AlGa3PBi2Sb (Cm, monoclinic) by PBEsol → calculated energy gap 0.00 eV
MgGeO3 (C2/m, monoclinic) by PBE → calculated energy gap 2.03 eV; vs measured: MgGeO3 (Pbca): optical gap 5.68 eV (polycrystal, 295 K, diffuse reflectance)
MgCaO2(10-10) surface (R-3m, rhombohedral), 3.7-Å-thick slab by PBE → calculated energy gap 2.81 eV
Zn2AsBr (R3m, rhombohedral), sheet, N = 2 layers by PBE+D3(BJ) → calculated energy gap 0.00 eV